1. ordered Cd0.25Mg0.5Zn0.25S0.75Se0.25 [Cm]: DFT-PBEsol volume 23.0 Å³ per atom
2. löllingite (FeAs2): DFT-PBEsol theoretical smallest direct gap 0.492 eV
3. Lu2O3 [R-3c]: DFT-r2SCAN volume 13.6 Å³ per atom; vs measured: Lu2O3 (I213): volume 14.02 Å³/atom (diffraction)
4. RuRhAl [I4mm], neutral Rh-on-Ru antisite, 27-atom cell: DFT-PBE density of states within about 0.4 eV of the Fermi level 1.194 states/eV per atom
5. Ge1 N4 Si2 [P21/m], neutral Cu in an interstitial position, 28-atom cell: DFT-PBEsol largest shift of a host atom 0.128 Å
6. Pt, (111) film, about 9 Å thick, with Rh for the outermost Pt: DFT-PBEsol theoretical band gap 0.00 eV
7. Mo1 O9 W2 [P-3m1]: HSEsol theoretical band gap 1.27 eV
8. calcite CaCO3 [R-3c], neutral missing C atom, 40-atom cell: DFT-PBEsol theoretical widest gap near the Fermi level 3.012 eV, theoretical gap between filled and empty levels 0.000 eV
9. ilmenite NaBiO3 [R-3], (11-20) surface, 11.2 Å film: r2SCAN+rVV10 ionization energy 7.27 eV
10. Ni1 Pd1 Si2 [P21], (001) surface, 9.3 Å film: DFT-PBE density of states within about 0.2 eV of the Fermi level 0.337 states/eV per atom
11. ordered Mg0.5Cd0.5Se [I-42d], (110) surface, 12.7 Å film: DFT-r2SCAN electron affinity 3.90 eV
12. Fe1 Pd2 Pt1 [Fmmm]: DFT-r2SCAN magnetic moment 1.06 μB per atom
13. In2 O6 W1 [P42/mnm]: DFT-PBE volume 12.7 Å³ per atom
14. B1 N1 [Fmm2], sheet, 1 layer: rev-vdW-DF2 theoretical band gap 4.38 eV; vs measured: B1 N1 (hexagonal, P63/mmc): band gap 5.9 eV (monolayer, 298 K, approximate value)
15. Ta1 Zr1 [Cmmm], (010) surface, 7.2 Å film: DFT-PBEsol (remark: doubtful) density of states at the Fermi level 1.696 states/eV per atom
16. Ga1 In2 N6 Sc3 [C2/m]: DFT-r2SCAN electron effective mass 0.13 electron masses